At the PBEsol level, B3 MgO (on the lattice of ZnO) shows a static permittivity of 6. In experiments on unstrained MgO (cubic, Fm-3m), the static permittivity is 10. According to PBE, O8 Si1 Sn3 in Cmmm (+1% uniaxial strain along [001]) (remark: doubtful) has a static permittivity of 14. At the PBEsol level, zinc-blende CdS in F-43m (at 2 GPa) (remark: doubtful) shows a static permittivity of 10. Experiment gives CdS (P63mc) at ambient pressure a static permittivity of 9.02 (single crystal, 300 K, component for shear acoustic mode). At the PBEsol level, Te1 Zn1 (remark: doubtful) shows a static permittivity of 11. When Te1 Zn1 (F-43m) is measured, the static permittivity is 10.4 (zincblende). At the PBEsol level, SiC3 in P-4m2 shows a static permittivity of 9. At the PBEsol level, ZrO2 in Pbcn shows a static permittivity of 30. In the lab, ZrO2 (phase not stated) shows a static permittivity of 25 (approximate value). According to PBE, Al1 Ga1 P2 in P-4m2 has a static permittivity of 12. According to LDA, HfSnO4 in Cmmm has a static permittivity of 16. According to r2SCAN, PbFCl-type BaFI (-1.5% uniaxial strain along [110]) has a static permittivity of 9. As measured, unstrained BaFI (P4/nmm) has a static permittivity of 8.8. According to PBE, Al1 Ga1 N2 in P3m1 (on the lattice of AlInN2) has a static permittivity of 13. At the PBEsol level, wurtzite LiF in P6_3mc (-2% biaxial strain in the (0001) plane) shows a static permittivity of 4. When unstrained LiF (Fm-3m) is measured, the static permittivity is 9.036 (single crystal, 293 K, at about 10 MHz, constant stress).